Calculated properties

Calculations on Pd10AgAu [P4/mmm] with PET-OMat-S (machine-learned potential) yield a V/N of 16 Å^3/atom. With PBEsol, we obtain for monoclinic KI2 (potassium iodide) [C2/m] a V/N of 50 Å^3/atom. With r2SCAN, we obtain for TaNb9 [P4/mmm] a V/N of 18 Å^3/atom. With r2SCAN+D3(BJ), we obtain for monoclinic intermetallic Mg3ZnAl [C2/m] a V/N of 19 Å^3/atom. With PBEsol, we obtain for hexagonal intermetallic Ru2CoCu [P-6m2] a V/N of 12 Å^3/atom. Calculations on orthorhombic intermetallic Co2InSn2Pb [Cmmm] with PBEsol yield a V/N of 18 Å^3/atom. With PET-MAD-S 1.6 (machine-learned potential), we obtain for orthorhombic Zr4Ti4Zn4GaSi3 [I222] a V/N of 17 Å^3/atom. With MS0, we obtain for hexagonal WSi2 [P6222] a V/N of 13 Å^3/atom. Measurements on WSi2 (I4/mmm) find a volume of 13.48 Å³/atom (diffraction). Calculations on monoclinic Bi2InS4I [C2/m] with r2SCAN yield a V/N of 28 Å^3/atom. Calculations on Rh [Fm-3m] with MEAM (force field) yield a V/N of 14 Å^3/atom. Measurements on it find a volume of 13.75 Å³/atom (diffraction). Calculations on orthorhombic ordered Rb0.5K0.5MnCl3 [Cmmm] with BLYP yield a V/N of 27 Å^3/atom. With HISS, we obtain for orthorhombic intermetallic BaPd2Zn2 [Fmmm] a V/N of 21 Å^3/atom. With PBEsol, we obtain for orthorhombic GaAlS3 (gallium aluminum sulfide) [Pnma] a V/N of 21 Å^3/atom. Calculations on monoclinic Te4As3PS2 [Cm] with rVV10 yield a V/N of 27 Å^3/atom. With PET-OMAD-S (machine-learned potential), we obtain for monoclinic ordered Sc4CNSe1.5S0.5 [C2/m] a V/N of 15 Å^3/atom. With PET-OMat-S (machine-learned potential), we obtain for rhombohedral intermetallic SrAg2Zn [R-3m] a V/N of 25 Å^3/atom.